First-principles data

gallium aluminum nitride Ga2AlN3 (Cm), under biaxial strain of +4.5% in the (100) plane, other dimensions fixed | PBEsol | directionally averaged hole effective mass (harmonic mean) 0.444 mₑ | energy relative to the unstrained structure 57.56 meV atom⁻¹ | direction-averaged in-plane stress σip (positive for tension) 17.01 GPa
InLiZnS2 (I-4m2) | PBEsol | lowest optical-branch frequency at the BZ center (negative for an imaginary mode) -29.39 cm-1 | average high-frequency dielectric constant 8.567 | static refractive index n(0) averaged over directions 2.927
cesium lanthanum titanium selenide CsLaTi2Se6 (P-6m2) | PBEsol | formation energy per atom -1.26 eV per atom
potassium lanthanum zirconium oxide KLaZr2O6 (Amm2) | WC | formation energy per atom -3.38 eV per atom
Li2ClI (R-3m), biaxially strained by -3.6% in the (10-10) plane | HSE06@PBE | calculated E_gap 4.09 eV
InGaN2 (Cm), -4.5% uniaxial strain along [001], other dimensions held | PBEsol | effective mass of electrons 0.08 mₑ
Mn-Ir-Co compound Mn2IrCo (C2/m) | PBEsol (remark: not the ground state; doubtful) | net magnetization 0.23 μ_B/atom
vanadium tantalum carbide VTaC2 (P-6) | PBEsol (remark: doubtful: it includes the strain energy of another functional's geometry) | formation energy per atom -0.05 eV per atom
GaBNP (P-6m2), uniaxial strain ε = +0.8% along [11-20] | PBE+D3(BJ) | mean ε_trans -0.156 %
In6PNAs2Sb2 (Cm) | PBEsol | V/N 27.0 Å³/atom
CrVO4-type FeVO4 | PBE+U | V/N 12.5 Å³/atom; vs observed: volume = 11.86 Å³/atom (diffraction)
copper tantalum niobium oxide Cu2TaNbO6 (R3) | PBE | formation energy per atom -1.97 eV per atom